[the study of adsorption in HSE06 (starting from r2SCAN's structures)] monoclinic C₂La₂Se (101) surface (space group C2/c), slab: large: HSE06-calculated chlorine adsorption energy ΔE_Cl = -2.15 eV
[r²SCAN] triclinic Ag₇CaCd₄Ge₄S₁₆ (space group P1): ρ = 4.50 g cm⁻³, E_compound − E_competing phases = 61 meV/atom, cohesive energy per atom = 3.31 eV per atom, electronic density of states at the Fermi level N(EF) = 0.16 per eV per atom
[derived from HSE06, and from the study of self-trapping (r2SCAN, with the carrier's self-interaction removed), with any spin-orbit correction] monoclinic CaO₆Sr₂Te (space group P2₁/c): calculated Eg (incl. any SOC shift) − STH level depth = 3.41 eV
[PBEsol] monoclinic GePtY₂ (space group P2₁/m): ρ = 8.35 g cm⁻³, E_compound − E_competing phases = -2 meV/atom, electronic density of states at the Fermi level N(EF) = 0.27 per eV per atom
[r2SCAN+rVV10] monoclinic K₂Pt₂Sn (101) surface (space group C2/c): work function φ = 3.22 eV
[r2SCAN+rVV10] rhombohedral bismuth telluride: modulus of rigidity (G) = 18 GPa, Young's modulus E = 45 GPa; vs measured: shear modulus 18 GPa (polycrystal, 300 K, resonant ultrasound), Young's modulus 32.4 GPa (single crystal, bulk, nanoindentation)
[r²SCAN] β-MoB (space group Cmcm): enthalpy of formation = -0.52 eV per atom; vs measured: MoB (phase not stated): formation enthalpy -21 kcal/mol (298 K)
[the study of adsorption in HSE06+D4 (starting from r2SCAN's structures)] monoclinic In₂Nb₅ (100) surface (space group C2/m): E_ads(H) from HSE06+D4 = -1.34 eV, E_ads(N) from HSE06+D4 = -3.44 eV, HSE06-D4 adsorption energy of H relative to that of N = 2.10 eV
[r²SCAN] tetragonal BaCuFSe (102) surface (space group P4/nmm): VBM depth below vacuum = 3.17 eV; vs measured: BaCuFSe (P4/nmm): ionisation energy 5.17 eV (film, XPS/UPS)
[r²SCAN] rhombohedral C₂CaO₆Zn (space group R-3): ρ = 3.50 g cm⁻³, E_compound − E_competing phases = 0 meV/atom, cohesive energy per atom = 5.56 eV per atom; vs measured: density 3.45 g/cm³ (minrecordite)
[r²SCAN] hexagonal Al₉Co₂Sr (space group P6/mmm): root-mean-square Fermi speed ⟨v_F²⟩^(1/2) = 7.74 10⁵ m/s, a-axis plasma energy ħω_p = 2.95 eV, Drude plasma frequency for E ∥ b = 2.95 eV, c-axis plasma energy ħω_p = 4.07 eV
[r2SCAN+rVV10] scheelite-type strontium tungstate (114) surface: surface energy σ = 0.82 J/m2